DFT results

1. Ba2SnO4 in Fddd: r2SCAN volume 20.2 Å³ per atom; vs measured: Ba2SnO4 (I4/mmm): volume = 16.17 Å³/atom (diffraction)